Calculated properties

## Nd₂CuTe₄ (space group P2₁)
r²SCAN results
G: 28 GPa
elastic modulus: 72 GPa

## ReB2-type MnB₂(101̄1) (space group P6₃/mmc)
r²SCAN results
vacuum work function: 4.53 eV
experiment: MnB2 (P6/mmm): work function = 4.14 eV (probably effective work function, thermionic emission)

## rutile NbO2 (space group P42/mnm), no spin
r²SCAN results
compression modulus: 255 GPa
experiment: NbO2 (tetragonal, I41/a): bulk modulus = 234.19 GPa (296 K, isothermal, Hill average from single-crystal constants, ultrasonic pulse)

## Hg(SH)Br (space group P6₃mc)
r2SCAN+rVV10 results
atomic volume: 21.9 Å3/atom

## chalcopyrite BeSiAs₂
r2SCAN+rVV10 results
E_form: -0.29 eV per atom

## beta-HfNCl
r2SCAN+rVV10 results
G: 27 GPa
elastic modulus: 71 GPa

## 2H-MoTe₂ (space group P6₃/mmc), without spin polarization
r²SCAN results
ρ: 7.20 g/cm³
cohesive energy per atom: 3.69 eV per atom
experiment: MoTe2 (P63/mmc): density = 7.7 g/cm³, cohesive energy = 4.05 eV per atom (heats of formation)

## CuScSnS₃ (space group Cmc2₁)
the study of doping limits (r2SCAN, against HSE06's band edges) results
n-type pinning energy below the CBM: 1.20 eV
EF − EV at the p-type doping limit: 0.15 eV

## MnPt₈ (space group I4/mmm)
r²SCAN results
highest magnetic moment on any atom: 4.06 μ_B
magnetisation μ0M: 0.48 T
magnitude of the spin polarisation of the Fermi-level density of states: 12 %
energy change from FM to the most stable non-FM ordering: 14 meV per magnetic atom

## NiAgIn₄(101) (space group P4/mmm), slab: large
the study of adsorption in HSE06+D4 (starting from r2SCAN's structures) results
HSE06-D4 Ead of H: -0.231 eV
E_ads of CO (HSE06+D4): -1.30 eV
difference in adsorption energies (H minus CO) at the HSE06-D4 level: 1.07 eV

## Mn3TeO6 (space group R-3), (21-31) surface
r2SCAN+U results
γ_surf: 0.91 J m-2

## LaZnB₅O₁₀ (space group P2₁/c)
r²SCAN results
atomic volume: 9.4 Å3/atom
experiment: volume = 9.43 Å³/atom (295 K, diffraction)

## NiGe(BO3)2 (space group R-3), (2-1-16) surface
r2SCAN+U+rVV10 results
γ_surf: 1.49 J m-2

## Ca₃V₂O₇(010) (space group Cmc2₁)
r2SCAN+U results
E_ads(H) on an anion: -0.33 eV

## MnHf₁₅O₃₂ (space group P1)
a learned potential, harmonic, on a structure that the potential relaxed and DFT didn't results
frequency of the softest zone-centre optic mode with a machine-learning interatomic potential (negative when imaginary): 80 1/cm
highest Γ-point phonon frequency without LO-TO splitting (machine-learning potential): 792 1/cm
lowest phonon frequency at cell-doubling wavevectors from a machine-learning potential (negative if imaginary): 61 1/cm
largest imaginary phonon frequency from a machine-learning potential (given as negative, 0 if none): 0 1/cm
highest phonon frequency from a machine-learned interatomic potential: 803 1/cm
first moment of the normalised phonon DOS from a machine-learned potential: 378 1/cm

## Er2ZnS4 (space group Pnma), Sr on Er's site
the study of a defect (r2SCAN, against HSE06's band edges) results
defect formation energy E_f (EF at midgap, most favorable chemical potentials): 0.36 eV
ΔHf of the defect at EF = E_VBM + Eg/2 on its energetically preferred site, in its most favorable growth limit: 0.36 eV

## Ta₃NbCo₂ (space group Imma)
r²SCAN results
atomic volume: 15.7 Å3/atom

## Mo₃B₂ (space group P4/mbm), Al as a dilute alloying solute
r²SCAN results
ΔH_sol(Al on B site): 1.18 eV
E_sol(Al_B) at the solubility limit: 2.20 eV
ΔV per Al-for-B substitution: 9.4 Å³

## Ti₃NbSi₃ (space group Pm3̄m)
r²SCAN results
atomic volume: 17.9 Å3/atom

## SrGa₂O₄ (space group P2₁/c)
r²SCAN results
magnetic moment per atom: 0.00 μ_B/atom

## Ta₄Ni₃(0001) (space group P6/mmm), without spin polarization
GGA-PBEsol results
γ_surf: 2.45 J m-2

## YTiSi (space group P4/nmm)
r2SCAN+rVV10 results
compression modulus: 95 GPa

## Cu₈Mg₄Ge₄Te₁₅S(210) (space group Cm)
r²SCAN results
remark: may be polar
γ_surf: 0.40 J m-2

## Cd₁₅Be₈NbO₂₄(101) (space group P1)
r²SCAN results
γ_surf: 0.68 J m-2

## γ2-Mn5Al8 (space group R3m)
r²SCAN results
remark: the magnetic order is undecided
magnetic moment per atom: 0.28 μ_B/atom

## Ge₃N₄(21̄1̄2) (space group P31c)
r²SCAN results
γ_surf: 2.20 J m-2

## Rb₄BaI₆ (space group R3̄c)
r2SCAN+rVV10 results
magnetic moment per atom: 0.00 μ_B/atom

## Cs3TeF (space group Pm-3m), (110) surface
r2SCAN+rVV10 results
E_vac − E_VBM: 2.34 eV

## ZnBiSb (space group I4/mmm), without spin polarization
r2SCAN+rVV10 results
ρ: 7.63 g/cm³
cohesive energy per atom: 2.12 eV per atom
total DOS at the Fermi energy: 0.388 per eV per atom

## NiAs-type PtBi(101̄0) (space group P6₃/mmc)
r2SCAN+rVV10 results
γ_surf: 0.88 J m-2

## Hf₅GaSn₃(101̄0) (space group P6₃/mcm)
r²SCAN results
vacuum work function: 4.40 eV

## LiCo₂Ni₅ (space group Fmm2)
r²SCAN results
magnetic moment per atom: 0.88 μ_B/atom